compound  symmetry  system  functional  remark  result  experiment
monoclinic ErMoO<sub>4</sub>F  P2<sub>1</sub>/c, No. 14  evaluated at temperature T = 300 K  r²SCAN  -  phonon thermal conductivity in the a direction inside one 100 nm grain 2.1 W m-1 K-1; κ<sub>L</sub> ∥ b (within one 100 nm grain) 1.7 W m-1 K-1; grain-interior phonon thermal conductivity parallel to c at 100 nm grain size 2.3 W m-1 K-1  -
rhombohedral SrPt(BO<sub>3</sub>)<sub>2</sub>  R-3, No. 148  -  r²SCAN  -  linear strain along a (%) per 1% increase in volume 0.18; Δc/c<sub>0</sub> in percent at a ΔV/V<sub>0</sub> of 1% 0.65  -
hexagonal Cs<sub>5</sub>NaBi<sub>2</sub>  P6<sub>3</sub>/mmc, No. 194  -  r2SCAN+rVV10  -  E<sub>hull</sub> 48 meV atom⁻¹; crystal binding energy relative to isolated atoms 1.75 eV atom⁻¹; density ρ 4.16 g/cm3; E<sub>form</sub> (SOC) -0.489 eV atom⁻¹  -
TaSe3  P21/m  holes  r2SCAN + SOC  The undoped crystal's own electrons and holes change the coefficient by 10 μV/K or more up to 10²⁰ per cm³ at 300 K, up to 10²¹ at 600 K and up to 10²¹ at 900 K, and the second set's often at heavier doping and lower temperature too. Those values hang on the overlap, and on giving electrons and holes the same relaxation time. r2SCAN can close a real gap. HSE06 gives these bands no gap  thermoelectric power (TEP) at 900 K with doping of 1e+18 per cubic centimetre 15 μV K⁻¹; thermoelectric power (TEP) at 900 K with doping of 1e+19 per cubic centimetre 16 μV K⁻¹; thermoelectric power (TEP) at 900 K with doping of 1e+20 per cubic centimetre 22 μV K⁻¹; thermoelectric power (TEP) at 900 K with doping of 1e+21 per cubic centimetre 46 μV K⁻¹  -
α-zinc borate phosphate  -  evaluated at temperature T = 300 K  r²SCAN  -  cubic anharmonicity of the forces at classical thermal amplitudes as a percentage of the harmonic term 14; 100 × τ<sub>4ph</sub>⁻¹/τ<sub>total</sub>⁻¹ for heat-carrying modes 25; coherence contribution to lattice thermal conductivity in percent 28  -
monoclinic Ca<sub>3</sub>Ga<sub>2</sub>N<sub>4</sub>  C2/c, No. 15  electron transport  r2SCAN + SOC  -  thermoelectric power (TEP) at room temperature with doping of 1e+18 per cubic centimetre -330 μV K⁻¹; thermoelectric power (TEP) at room temperature with doping of 1e+19 per cubic centimetre -149 μV K⁻¹; thermoelectric power (TEP) at room temperature with doping of 1e+20 per cubic centimetre -43 μV K⁻¹  -
Fr2CaH4  I4/mmm  at 300 K  r²SCAN  -  cubic anharmonicity of the forces at classical thermal amplitudes as a percentage of the harmonic term 25; 100 × τ<sub>4ph</sub>⁻¹/τ<sub>total</sub>⁻¹ for heat-carrying modes 12; coherence contribution to lattice thermal conductivity in percent 6  -
rhombohedral MgMn<sub>2</sub>(BO<sub>3</sub>)<sub>2</sub>  R-3, No. 148  -  r2SCAN+U  without LO-TO splitting  maximum zone-center phonon frequency (no LO-TO splitting) 1217 cm⁻¹  -
orthorhombic Zr<sub>2</sub>Ga<sub>3</sub>  Fdd2, No. 43  -  r²SCAN  -  phonon contribution to the Helmholtz free energy (T = 50 K) 30 meV atom⁻¹; phonon contribution to the Helmholtz free energy (T = 100 K) 26 meV atom⁻¹; phonon contribution to the Helmholtz free energy (T = 200 K) 8 meV atom⁻¹; phonon contribution to the Helmholtz free energy (T = 298 K) -21 meV atom⁻¹; phonon contribution to the Helmholtz free energy (T = 600 K) -154 meV atom⁻¹; phonon contribution to the Helmholtz free energy (T = 1000 K) -390 meV atom⁻¹  -
triclinic CeHf<sub>3</sub>O<sub>8</sub>  P-1, No. 2  -  r²SCAN  -  hole polaron coupling constant α 4.1  -
vanadium aluminium carbide MAX phase  -  -  r²SCAN  -  linear thermal expansion coefficient α<sub>a</sub> at room temperature 7.2 ppm/°C; thermal expansion coefficient along the b axis at room temperature 7.2 ppm/°C; linear thermal expansion coefficient along the c axis at room temperature 6.5 ppm/°C  linear thermal expansion coefficient 9.1 10⁻⁶/K (powder, in the basal plane, 298 to 1073 K, high-temperature X-ray diffraction), linear thermal expansion coefficient 9.5 10⁻⁶/K (211 MAX phase, along c, high-temperature diffraction)
orthorhombic NaCdAsO<sub>4</sub>  Pnma, No. 62  -  r²SCAN  -  static dielectric constant κ 7  -